At the rVV10 level, β-KrF2 [P4_2/mnm] shows a volume of 19.6 Å³/atom.

At the PET-MAD-S 1.6 (machine-learned potential) level, cubic MgZnNa2F6 [Fm-3m] shows a volume of 12.1 Å³/atom.

According to PBEsol, trigonal In2NAs [P3m1] (under biaxial strain of -3% in the (10-10) plane) has a volume of 20.7 Å³/atom.

According to vdW-DF3-opt2, trigonal Ba3TiZr2O9 [P-3m1] has a volume of 14.1 Å³/atom.

According to r²SCAN, tetragonal CrSi2 [I4/mmm] has a volume of 11.6 Å³/atom. As measured, CrSi2 (P6422) has a volume of 12.02 Å³/atom (diffraction).

According to r²SCAN, orthorhombic TiTaNi2Al4 [Pmm2] has a volume of 14.3 Å³/atom.

At the r2SCAN+D3(BJ)-ATM level, monoclinic Rb4RuO4 [C2/m] shows a volume of 20.8 Å³/atom.

According to rVV10, triclinic GaBrI2 [P-1] (under 4 GPa pressure) has a volume of 31.2 Å³/atom.

According to HSE06, rhombohedral Ca2HgZnSe4 [R3m] has a volume of 30.6 Å³/atom.

According to PBEsol, orthorhombic MgCd3Te4 [Pmm2] has a volume of 34.0 Å³/atom.

According to MACE-MPA-0 (machine-learned potential), triclinic Cu3As2O8 [P-1] (remark: not the ground state) has a volume of 13.2 Å³/atom. When Cu3As2O8 (P21/c) is measured, the volume is 11.85 Å³/atom (diffraction).

At the HSE06 level, trigonal Hf2Zr2CN3 [P-3m1] shows a volume of 12.0 Å³/atom.